Q: What does rVV10 give for ZrPtS3Se (No. 8)?
A: The formation energy is -0.9 eV per atom.

Task: estimate the BEEF-vdW result for InS (No. 160) (-3.6% equibiaxial strain in (0001)).
Answer: energy relative to the unstrained cell 21.25 meV/atom and mean in-plane stress, positive in tension -3.385 GPa

Q: What does r2SCAN meta-GGA give for GaAlB2As4 (Amm2)?
A: The formation energy is -0.1 eV per atom.

Q: What does r2SCAN+rVV10 give for TiAuIn (No. 194)?
A: The volume is 18 Å³ per atom.

Task: estimate the MACE-MPA-0 (machine-learned potential) result for YAgOTe (R-3m).
Answer: lowest optical phonon at the zone centre (negative if imaginary) 63.72 cm⁻¹

Q: What does r2SCAN+D3(BJ) give for 2H-SnS2 (P-3m1) (+2.4% uniaxial strain along [11-20], other dimensions held) (remark: without LO-TO splitting)?
A: The highest zone-center phonon frequency is 337 cm⁻¹.
Measurements on unstrained SnS2 (P-3m1) find a highest zone-centre phonon of 339 cm⁻¹ (single crystal, room-temperature far-infrared reflectivity).

Task: estimate the r2SCAN meta-GGA result for YAgSn2S4 (No. 10) (remark: doubtful).
Answer: mean electronic relative permittivity 10.95 and long-wavelength refractive index (mean over directions) 3.310

Task: estimate the OFR2 result for Ni3S (No. 63) (+4.5% equibiaxial strain in (001)).
Answer: density of states within about 0.2 eV of the Fermi level 1.174 states/eV per atom

Task: estimate the DFT (PBEsol) result for InBiO4 (C2/c) (remark: without LO-TO splitting).
Answer: highest zone-center phonon frequency 611 cm⁻¹

Task: estimate the MACE-MPA-0 (machine-learned potential) result for SrTiIrGa (F-43m).
Answer: bulk modulus 117 GPa

Task: estimate the MACE-MPA-0 (machine-learned potential) result for TaPd5 (C2/m).
Answer: shear modulus (Hill average) 74.34 GPa, Young's modulus (Hill average) 198.2 GPa, Poisson's ratio (Hill average) 0.333, longitudinal speed of sound in a polycrystal 4.840 km/s, transverse speed of sound in a polycrystal 2.420 km/s and elastic Debye temperature 323.9 K

Task: estimate the r2SCAN meta-GGA result for FeNi5 (No. 187) (remark: without LO-TO splitting).
Answer: highest zone-center phonon frequency 300 cm⁻¹

Task: estimate the r2SCAN meta-GGA result for Ru3Ir2Ag (P3m1).
Answer: density of states within about 0.2 eV of the Fermi level 0.938 states/eV per atom, Drude plasma energy (mean over directions) 7.169 eV, Drude plasma energy (in the basal plane) 8.089 eV, Drude plasma energy (along c) 4.829 eV, resistivity times mean free path, ρλ (mean over directions) 5.727 10⁻¹⁶ Ω m² and resistivity times mean free path, ρλ (in the basal plane) 4.449 10⁻¹⁶ Ω m²

Task: estimate the MACE-MPA-0 (machine-learned potential) result for AgZn3InSe5 (No. 1).
Answer: volume 26 Å³ per atom

Q: What does DFT (PBEsol) give for ZrPb3O8 (No. 21)?
A: The bulk modulus is 125 GPa.

Q: What does vdW-DF give for D019 Ni3In (under biaxial strain of +4.5% in the (11-20) plane, other dimensions fixed)?
A: The net magnetic moment is 0.0 μB per atom.